EAM (force field) predicts that TiMo$_{2}$Al$_{9}$ (Fmmm, No. 69) (remark: doubtful: it relaxed to a cell whose proportions differ from the given one's by over 8%; without LO-TO splitting) has a highest-frequency Γ mode without LO–TO splitting of 287 cm^-1.

GW (G₀W₀@HSE06) predicts that K2CdTiO4 (I-4) has a theoretical E$_{g}$ of 5.18 eV.

r²SCAN predicts that C$_{5}$Si$_{3}$ (Amm2, No. 38) has a near-Fermi-level density of states (DOS, window half-width ≈ 0.2 eV) of 0.034 states/eV per atom.

Experiment gives CuCNS (Pbca) a volume of 16.53 Å³/atom (diffraction). MACE-MPA-0 (machine-learned potential) gives 3R beta-CuCNS (R3m, No. 160) a volume of 17.9 A^3/atom.

SevenNet-0 (machine-learned potential) gives In3N2P (P3m1) (+2% uniaxial strain along [11-20]) (remark: without LO-TO splitting) a highest-frequency Γ mode without LO–TO splitting of 476 cm^-1.

r²SCAN predicts that CsKPbF$_{6}$ (P3m1, No. 156) has an a-axis length of 6.260 Å, a cell parameter along the c axis of 4.831 Å, a density of 4.995 g/cc, a mean nearest-neighbor separation of 2.263 Å, a shortest F–neighbor distance in the first coordination shell of 2.075 Å and a longest F–neighbour distance in the first coordination sphere of 2.083 Å.

PET-OMat-S (machine-learned potential) gives CrPdNi$_{4}$ (F$\bar{4}$3m, No. 216) (remark: not the ground state) a speed of sound (longitudinal, polycrystalline) of 5.552 km s⁻¹, a polycrystalline shear wave velocity of 3.036 km s⁻¹ and a θ$_{D}$^el of 440.4 K.

r²SCAN predicts that MgVGe (P4/nmm, No. 129) (at 4 GPa) has a near-Fermi-level density of states (DOS, window half-width ≈ 0.2 eV) of 0.507 states/eV per atom.